DFT results

hybrid DFT (HSE06) predicts that GeSe [P21/m] (on the lattice of SnSe) has a calculated energy gap of 1.4 eV. In experiments on unstrained GeSe (orthorhombic), the band gap is 1.2 eV (approximate value).
evGW0@r2SCAN predicts that Ag2ZnSnTe4 [I-4] (+0.75% biaxial strain in the (001) plane) has a calculated energy gap of 0.8 eV.
PBEsol+D3(BJ) gives CdGeIn4O8 [R3m] a calculated energy gap of 0.3 eV.
DFT (r2SCAN) gives BaAl5 [P6/mmm] a calculated energy gap of 0.0 eV.
sX-LDA predicts that Sn2ZrS3Se3 [P3m1] (external pressure of 2 GPa) has a calculated energy gap of 0.8 eV.
hybrid DFT (HSE06) gives rutile tin dioxide (external pressure of 4.5 GPa) a calculated energy gap of 3.2 eV. Experimentally, SnO2 (P42/mnm) has a band gap of 3.6 eV (n-type).
DFT (PBEsol) gives wurtzite zinc telluride [P63mc] (+1.8% shear, axes [1-100] and [11-20]) a calculated energy gap of 1.2 eV. In the lab, ZnTe (P63mc) shows a band gap of 2.3 eV (nanostructure, micro-photoluminescence of single nanowires at room temperature).
LDA (VWN) predicts that wurtzite magnesium telluride has a calculated energy gap of 2.2 eV. In the lab, MgTe (P63mc) shows a band gap of 3.49 eV (β, wurtzite, direct).
PBEsol+SOC predicts that YMnFeAl2C [Pmmm] has a calculated energy gap of 0.0 eV.
hybrid DFT (HSE06) gives V3GaC2 [P63/mmc] a calculated energy gap of 0.0 eV.
hybrid DFT (HSE06) gives scheelite SrWO4 [I41/a] a calculated energy gap of 6.1 eV.
HSE12+SOC predicts that purple plague (AuAl2) [Fm-3m] has a calculated energy gap of 0.0 eV. In the lab, AuAl2 (Fm-3m) shows a band gap of 0 eV (a metal, no gap).
hybrid DFT (HSE06) predicts that PbAt2 [P63mc] has a calculated energy gap of 2.1 eV.
DFT (PBEsol) predicts that BaSr3Sb2O [I4mm] has a calculated energy gap of 0.7 eV.
DFT (LDA) predicts that BeZnGe2As4 [I-4] has a calculated energy gap of 0.5 eV.
hybrid DFT (HSE06) gives Ti2Sn2Te3SSe4 [P1] (+3.6% shear, axes [010] and [001]) a calculated energy gap of 0.9 eV.
evGW0@r2SCAN gives KInC2O6 [R-3] ((0001) in-plane biaxial strain of +0.8%) a calculated energy gap of 6.8 eV.
RS-DDH predicts that Ca2PtSe [P4/mmm] has a calculated energy gap of 1.6 eV.
rVV10 gives Nb2SnS6 [P-3m1] a calculated energy gap of 0.0 eV.
hybrid DFT (HSE06) gives hcp barium [P63/mmc] a calculated energy gap of 0.0 eV. Experiment gives Ba (bcc, Im-3m) a band gap of 0 eV (a metal, no gap).
hybrid DFT (HSE06) predicts that Cu2CdSiSe4 [Pmn21] (+1% uniaxial strain along [100]) has a calculated energy gap of 1.6 eV.
HSEsol+SOC gives WNi [Pmma] a calculated energy gap of 0.0 eV.
hybrid DFT (HSE06) predicts that Zn3CdAl4As4O4 [P1] has a calculated energy gap of 1.3 eV.
hybrid DFT (HSE06) gives lutetium nickel borocarbide [I4/mmm] (uniaxial strain ε = +1.5% along [001]) a calculated energy gap of 0.0 eV. As measured, unstrained LuNi2B2C (I4/mmm) has a band gap of 0 eV (a metal, no gap).